Calculated properties

When rhombohedral SrPbLa2CoTe2O12 [R3] is calculated with MACE-MPA-0 (machine-learned potential), the volume is 13.7 Å³ per atom.
When Sc4S3 [Cmmm] (-3% biaxial strain in the (001) plane) is calculated with GGA-PBEsol, the volume is 17.8 Å³ per atom.
When trigonal In2ZrCl6 [P-31m] (under 6 GPa pressure) is calculated with DFT-LDA, the volume is 23.1 Å³ per atom.
We ran PET-OMat-S (machine-learned potential) on cubic MnSi2 [Fm-3m] and found that its volume is 13.6 Å³ per atom.
We ran r2SCAN meta-GGA on Ti8MnWCo2 [C2/m] and found that its volume is 14.7 Å³ per atom.
When monoclinic RaSrSTe [Cm] is calculated with GGA-PBEsol, the volume is 35.5 Å³ per atom.
When SbSe [Imm2] is calculated with rev-vdW-DF2, the volume is 28.9 Å³ per atom.
When ThSi2-type BaGe2 is calculated with GGA-PBEsol, the volume is 27.3 Å³ per atom. Experiment gives it a volume of 27.93 Å³/atom (diffraction).
We ran r2SCAN+rVV10 on orthorhombic NiRuAl3 [Cmcm] and found that its volume is 13.0 Å³ per atom.
We ran SevenNet-0 (machine-learned potential) on HfPdNiAl [P-3m1] and found that its volume is 15.9 Å³ per atom.
When hexagonal ZrW2 [P63/mmc] is calculated with GGA-PBEsol, the volume is 18.2 Å³ per atom. In experiments on ZrW2 (Fd-3m), the volume is 18.36 Å³/atom (diffraction).
We ran GAM on trigonal SrIrAlO6 [P-31c] and found that its volume is 13.6 Å³ per atom.
When cubic Ba2GdNbO6 [Fm-3m] is calculated with PET-OMat-S (machine-learned potential), the volume is 16.0 Å³ per atom. Experimentally, Ba2GdNbO6 (I4/m) has a volume of 15.33 Å³/atom (diffraction).
We ran SevenNet-l3i5 (machine-learned potential) on trigonal TaMoCo8Al2 [P3m1] and found that its volume is 12.2 Å³ per atom.
When rhombohedral Cr3Mo3Si2 [R-3] is calculated with r2SCAN meta-GGA, the volume is 13.0 Å³ per atom.
When tetragonal CsSn2Br5 [I4/mcm] (uniaxial [110] strain of +3%) is calculated with r2SCAN meta-GGA, the volume is 36.5 Å³ per atom. Experimentally, unstrained CsSn2Br5 (I4/mcm) has a volume of 34.36 Å³/atom (diffraction).
We ran r2SCAN meta-GGA on hexagonal V4ZnAlC2 [P-6m2] (uniaxial [1-100] strain of +3%) and found that its volume is 12.0 Å³ per atom.
When rhombohedral Ta2V3Rh [R-3m] is calculated with AM05, the volume is 14.7 Å³ per atom.
When cubic W3Au [Pm-3n] is calculated with AM05, the volume is 15.8 Å³ per atom.
When triclinic Zr4N4AtI3 [P-1] is calculated with PET-MAD-S 1.6+D3(BJ) (machine-learned potential), the volume is 24.4 Å³ per atom.
We ran SevenNet-0 (machine-learned potential) on BaPdBiO6 [P312] and found that its volume is 17.0 Å³ per atom.
We ran GGA-PBEsol on NaLaPb2O6 [P4/mmm] and found that its volume is 14.9 Å³ per atom.
We ran rev-vdW-DF2 on monoclinic Se [C2/c] and found that its volume is 28.5 Å³ per atom. Measurements on Se (P21/c) find a volume of 28.47 Å³/atom (173 K, diffraction).
When Ba2SrAu [Pmmn] is calculated with GGA-PBEsol, the volume is 44.3 Å³ per atom.